- LaTaN2O in #69, Fmmm symmetry prior to relaxation: MACE-MPA-0 (machine-learned potential) atomic volume 13.3 Å³/atom
- Ba4O3 in #166, under 1 GPa: DFT-PBEsol atomic volume 24.6 Å³/atom
- NpP in #221: DFT-HSE06 atomic volume 21.2 Å³/atom
- CsAuHgS2 in Cmme: DFT-r2SCAN atomic volume 29.6 Å³/atom
- Pd8Sn2Bi in #12, uniaxial [100] strain of +1.6%: PET-OMAD-S (machine-learned potential) atomic volume 16.5 Å³/atom
- trirutile-type MgBi2O6, (001) plane strained biaxially by +1%: DFT-r2SCAN atomic volume 12.9 Å³/atom
- LaFeIrSi2 in #119: MACE-MPA-0 (machine-learned potential) atomic volume 17.1 Å³/atom
- Ti2GaN in P63/mmc: DFT-r2SCAN atomic volume 12.9 Å³/atom
- PbBi2S4 in R-3m, -2% biaxial strain in the (0001) plane: rev-vdW-DF2 atomic volume 25.7 Å³/atom [expt.: unstrained PbBi2S4 (Pnma): volume = 25.19 Å³/atom (diffraction)]
- WMo3S7Se in P3m1: rVV10 atomic volume 18.9 Å³/atom
- RbMgInTe2 in #67: PET-MAD-S 1.6 (machine-learned potential) atomic volume 42.1 Å³/atom
- NaSnPO5 in #15: SevenNet-0+D3(BJ) (machine-learned potential) atomic volume 12.2 Å³/atom
- Mn4Rh4Ir3PtSi4 in P-43m: MACE-MPA-0 (machine-learned potential) atomic volume 13.6 Å³/atom
- Ag3POSe3 in #8: DFT-PBEsol atomic volume 22.0 Å³/atom
- Ni3AgCu2Sb2 in #160: DFT-PBEsol atomic volume 14.1 Å³/atom
- RePd6Au2 in #12, (010) plane strained biaxially by +0.5%: DFT-PBEsol atomic volume 15.0 Å³/atom
- Pd3CuIn2 in #156: SevenNet-0 (machine-learned potential) atomic volume 17.2 Å³/atom
- Nb5Se4 in #87: PET-OMAD-S (machine-learned potential) atomic volume 18.3 Å³/atom
- Ru3Cu2Al5 in #10: PET-OMat-S (machine-learned potential) atomic volume 13.4 Å³/atom
- WSn2S4Se2 in #2, ordered C2/m structure: r²SCAN+rVV10 atomic volume 22.9 Å³/atom
- Ni3Pd3InSn in #6: DFT-r2SCAN atomic volume 14.4 Å³/atom
- Pt in R-3m: HISS+SOC atomic volume 15.1 Å³/atom [expt.: Pt (Fm-3m): volume = 15.09 Å³/atom (diffraction)]
- rocksalt USb: rVV10 atomic volume 31.4 Å³/atom [expt.: volume = 29.45 Å³/atom (diffraction)]
- SrNbNO2 in #99: vdW-DF3-opt2 atomic volume 13.8 Å³/atom
- Ag3AuCd2Ge2S4Se4 in #5: PET-MAD-S 1.6 (machine-learned potential) atomic volume 24.8 Å³/atom
- La2Ni2SnSiC2 in P4mm: PET-OMat-S (machine-learned potential) atomic volume 17.8 Å³/atom
- ordered Si0.5Sn0.5 in #82: SevenNet-l3i5 (machine-learned potential) atomic volume 27.5 Å³/atom
- MnFeNi6 in #123: MACE-MPA-0 (machine-learned potential) atomic volume 11.3 Å³/atom
- VPd6Au2 in C2/m: DFT-HSE06 (remark: doubtful) atomic volume 15.5 Å³/atom
- ZrS in #194: DFT-PBEsol atomic volume 17.1 Å³/atom [expt.: ZrS (P4/nmm): volume = 19.88 Å³/atom (diffraction)]
- Ir3RuO8 in #71, uniaxial [100] strain of +2%: DFT-r2SCAN atomic volume 10.6 Å³/atom
- face-centered cubic Xe: rVV10 atomic volume 53.8 Å³/atom